DFT results

crystal  space group  case  lab value  theory  remark  calculated band gap E<sub>g</sub> [eV]
Ba1 Bi2 Ca1 Zn1(100) surface  Cmc2<sub>1</sub>, #36  film 9.5 angstroms in thickness  -  DFT (LDA)  -  0.45
Cd6 Se5 Te1(10-10) surface  P31m, #157  film 6.5 angstroms in thickness  -  DFT (PBEsol)  -  1.76
Al4 As1 P1 Sb2(11-20) surface  P3m1, #156  film 4.1 angstroms in thickness  -  HISS  -  2.61
K1 Na1 O2 Zn1(001) surface  C2/c, #15  film 4.4 angstroms in thickness  -  hybrid DFT (HSE06)  -  3.03
TiRu2Si  Fm-3m  -  band gap = 0.24 eV (polycrystal)  M06-SX  -  1.02
Ir2 La1 O14 Y5  C2/m, #12  -  -  hybrid DFT (HSE06)  doubtful  0.97
Sn2Te3  Pnma  sheet, 2 layers  -  hybrid DFT (HSE06)  -  0.00
CoPd2Al3  P4/mmm  (110) surface, 6.2 Å film  -  hybrid DFT (HSE06)  -  0.00
Al1 Bi1 Ca2 O6(010) surface  P2<sub>1</sub>/c, #14  film 5.6 angstroms in thickness  -  hybrid DFT (HSE06)  -  2.50
CeRu2P2  I4/mmm  (100) surface, 6.0 Å film  -  hybrid DFT (HSE06)  -  0.00
Ba1 C1 F1  C2/m, #12  -  -  PBEsol+D3  -  3.42
Cs2 Cu1 Nb1 S4  Fddd, #70  -  -  DFT (r2SCAN)  -  2.20
Ca2MgO3  Immm  (010) surface, 11.6 Å film  -  HSE03  -  3.99
As2 Ca1 Cu2 F2 Pb1  Imma, #74  -  -  hybrid DFT (HSE06)  -  0.00
Ni4 Pd1 Pt3 Sn8  I4mm, #107  -  -  vdW-DF2  -  0.00
Ti3Fe4Ga  P4/mmm  -  -  DFT (PBEsol)  -  0.00